We ran r2SCAN on NaAlSiSe4 (space group I-4, tetragonal) and found that its vertical energy gap from the conduction band edge to the next band up is 1.03 eV, its minimum splitting between the top two valence bands near the VBM is 0.00 eV, its hole effective mass in the lightest direction is 1.23 m₀, its highest hole effective mass in any crystal direction is 2.17 m₀, its splitting between the spin-up and spin-down valence band maxima is 0.00 eV and its energy separation to the next band at the valence band maximum is 0.19 eV.
We ran r2SCAN on a manganese silicon nitride(210) slab (space group Pna2_1, orthorhombic) and found that its surface energy σ is 2.03 J/m2.
We ran r2SCAN on MnCo (space group Cmmm) and found that its G-modulus is 100 GPa and its Young's modulus is 243 GPa.
We ran r2SCAN on yttrium(III) selenide (space group Immm, orthorhombic) and found that its atomic volume is 29.4 A^3/atom.
When indium phosphate (space group Pnma, orthorhombic) is calculated with r2SCAN, the bulk modulus K is 37 GPa. When InPO4 (Cmcm) is measured, the bulk modulus is 97 GPa (powder, synchrotron XRD in a diamond anvil cell).
We ran r2SCAN+rVV10 on Nb6I13F (space group Aea2, orthorhombic) and found that its magnetic moment is 0.00 μB/atom.
When Al2TiO5 (space group Pnma) is calculated with r2SCAN, the formation enthalpy is -3.27 eV/atom. In the lab, Al2TiO5 (Cmcm) shows a formation enthalpy of -629.9 kcal/mol (298 K).
When MgHf2TiN4 (space group P-6m2) is calculated with r2SCAN, the computed band-gap energy is 0.00 eV.
When HgSn12Se24 (space group R-3, rhombohedral) is calculated with PBEsol, the atomic volume is 26.7 A^3/atom.
We ran HSE06 on MgCd4O5 (space group I4/mmm, tetragonal) and found that its computed smallest direct band-gap energy E_g,dir is 2.32 eV and its computed E_gap with SO coupling is 1.20 eV.
We ran PBEsol on RbGaTe2 (space group I-42d) and found that its formation enthalpy is -0.64 eV/atom.
When NiFe5O9 (space group P-1, triclinic) is calculated with r2SCAN+U, the magnetic moment is 0.40 μB/atom.